Q: What does rev-vdW-DF2 give for GeBi3SbTe7 (space group P3m1) (+2.4% biaxial strain in the (0001) plane) (remark: doubtful: the gap is so narrow that the bands may be inverted)?
A: The hole mass (harmonic mean over directions) is 0.066 m_e.

Q: What does DFT (PBEsol) give for orthorhombic MnPdCo2Ni4 (space group Pmm2) (remark: doubtful)?
A: The net moment is 0.99 μB/atom.

Q: What does PET-OMat-S (machine-learned potential) give for orthorhombic PdPtGeSi (space group Pmn2_1)?
A: The shear modulus (Hill average) is 53.17 GPa and the Young's modulus (Hill average) is 142.1 GPa.

Q: What does DFT (PBEsol) give for tetragonal TaMoCo6 (space group P4/mmm) (pressurized to 7.5 GPa)?
A: The change in volume is -2.471 %.

Q: What does DFT (r2SCAN) give for rhombohedral In2Ga2NAs3 (space group R3m)?
A: The density of states within about 0.2 eV of the Fermi level is 0.068 states/eV per atom.

Task: estimate the DFT (PBEsol) result for anti-K2NiF4-type Ca4Sb2O (+1.6% biaxial strain parallel to (001)).
Answer: hole mass (harmonic mean over directions) 0.293 m_e, energy relative to the unstrained cell 4.295 meV/atom and mean in-plane stress, positive in tension 1.751 GPa

Task: estimate the PET-OMAD-S (machine-learned potential) result for trigonal TaWMoAs3 (space group P3m1).
Answer: volume 16.2 Å³/atom

Q: What does PET-OMAD-S (machine-learned potential) give for orthorhombic BaCaPI (space group Pmm2)?
A: The energy of formation is -1.15 eV/atom.

Task: estimate the DFT (r2SCAN) result for trigonal TiGe (space group P-3m1).
Answer: density of states within about 0.2 eV of the Fermi level 0.828 states/eV per atom

Q: What does DFT-LDA give for trigonal InAl4GaN6 (space group P3m1) (+3% (10-10) biaxial strain, out-of-plane dimension fixed)?
A: The hole mass (harmonic mean over directions) is 0.716 m_e, the energy relative to the unstrained cell is 27.16 meV/atom and the mean in-plane stress, positive in tension is 12.44 GPa.

Measurements on YNbO4 (C2/c) find a volume of 12.22 Å³/atom (diffraction).
Task: estimate the DFT (PBE) result for orthorhombic yttrium orthoniobate (space group Pmn2_1).
Answer: volume 13.2 Å³/atom

Q: What does DFT (PBEsol) give for hexagonal BeY2As2Te (space group P-6m2) (cell parameters taken from BeLa2As2Te)?
A: The hole mass (harmonic mean over directions) is 0.324 m_e.

Q: What does hybrid DFT (HSE06) give for triclinic ordered Sb2Se0.5Te2.5 (space group P1) (+0.5% biaxial strain parallel to (010))?
A: The calculated band gap is 0.39 eV.

Q: What does DFT-LDA give for Sn2HfGeSi2N8 (space group Pm)?
A: The volume is 13.3 Å³/atom.

Task: estimate the PET-OMat-S (machine-learned potential) result for monoclinic Mo4GaSe4S4 (space group Cm) (-2.25% [001] uniaxial strain).
Answer: volume 19.1 Å³/atom

In experiments on YMn6Sn4Ge2 (P6/mmm), the ordered moment is 2.19 μB (hexagonal, Ge on 2c, single crystal, for Mn, 1.5 K, single-crystal neutron diffraction).
Task: estimate the DFT (PBE) result for hexagonal YMn6Sn4Ge2 (space group P6/mmm).
Answer: density of states within about 0.4 eV of the Fermi level 0.560 states/eV per atom, spin polarisation near the Fermi level -11.74 % and largest spin moment on one atom 2.158 μB

Q: What does DFT (PBEsol) give for tetragonal CdHgZn2Te4 (space group I-4) (+2.25% [110] uniaxial strain)?
A: The calculated smallest direct gap is 0.410 eV.

Task: estimate the optB86b-vdW result for TiReTe4 (space group P-6m2) (at 3 GPa).
Answer: spin polarisation near the Fermi level 1.36 % and largest spin moment on one atom 0.187 μB

Q: What does DFT (PBE) give for orthorhombic Al2ScTaO7 (space group Cmmm)?
A: The density is 5.369 g/cm³, the mean distance to the nearest neighbour is 1.936 Å, the lattice constant a is 6.634 Å, the lattice constant b is 9.898 Å, the lattice constant c is 3.692 Å and the mean distance from the Al site to its 6 nearest neighbours is 2.076 Å.

Q: What does DFT (PBE) give for SrCaS2 (space group R-3m) (remark: without LO-TO splitting)?
A: The top optical phonon is 250 cm-1.

When YB6 (Pm-3m) is measured, the Debye temperature is 706 K (CaB6-type cubic, single crystal, calorimetric, low-temperature specific heat).
Task: estimate the r2SCAN+rVV10 result for cubic yttrium hexaboride (space group Pm-3m).
Answer: Poisson's ratio (Hill average) 0.293, longitudinal speed of sound in a polycrystal 8.909 km/s, transverse speed of sound in a polycrystal 4.820 km/s and elastic Debye temperature 749.8 K

Q: What does optB88-vdW give for TiMoSe4 (space group P-3m1)?
A: The volume is 22.2 Å³/atom.

Q: What does hybrid DFT (HSE06) give for monoclinic In5GaAs6 (space group Cm) (+3.6% (001) biaxial strain, out-of-plane dimension fixed) (remark: doubtful: the gap is so narrow that the bands may be crossed or inverted)?
A: The calculated smallest direct gap is 0.176 eV.

In experiments on unstrained AlCu (body-centered orthorhombic), the density is 5.13 g/cm³.
Q: What does DFT (PBE) give for rhombohedral AlCu (space group R-3m) (+1% biaxial strain parallel to (10-10))?
A: The lattice constant c is 25.22 Å, the density is 5.317 g/cm³, the mean distance to the nearest neighbour is 2.576 Å, the shortest distance from Al to its first shell of neighbours is 2.577 Å, the longest distance from Al to its first shell of neighbours is 2.859 Å and the strain normal to the (10-10) plane is -1.163 %.

Task: estimate the MACE-MPA-0 (machine-learned potential) result for cubic Mn3Ga (space group Pm-3n) (remark: not the ground state).
Answer: lowest optical phonon at the zone centre (negative if imaginary) 81.24 cm⁻¹

Q: What does DFT-LDA give for tetragonal ordered Mg0.5Zn0.5O (space group P-4m2) (shear strain of +1.8% between the [100] and [001] directions)?
A: The energy relative to the unstrained cell is 0.848 meV/atom and the shear stress is 1.321 GPa.

In the lab, LaFeNi4 (alloy, P6/mmm) shows an ordered moment of 2.11 μB (for Fe, 20 K, neutron powder diffraction).
Q: What does DFT (PBEsol) give for LaFeNi4 (space group P-6m2)?
A: The density of states within about 0.2 eV of the Fermi level is 1.012 states/eV per atom, the spin polarisation near the Fermi level is -58.82 % and the largest spin moment on one atom is 2.545 μB.

In the lab, ZrTiO4 (Pbcn) shows a formation enthalpy of -2024.1 kJ/mol, or -3.4964 eV/atom (298 K).
Task: estimate the DFT (PBE) result for monoclinic ordered Zr0.5Ti0.5O2 (space group P2_1) (remark: doubtful: it includes the strain energy of another functional's geometry).
Answer: energy of formation -3.15 eV/atom

Q: What does GLLB-SC give for GeSi5N8 (space group Pm) (+3% biaxial strain in the (010) plane, other dimensions held)?
A: The calculated band gap is 5.50 eV.

Q: What does optB88-vdW give for MgZnS2 (space group P4/mmm)?
A: The volume is 17.2 Å³/atom.

Q: What does DFT (r2SCAN) give for Pd3Pt2NiSi3 (space group Pm)?
A: The volume is 13.8 Å³/atom.

Task: estimate the DFT (PBEsol) result for trigonal Pb3ZrSn2O9 (space group P-3m1) (remark: doubtful: it includes the strain energy of another functional's geometry).
Answer: energy of formation -1.89 eV/atom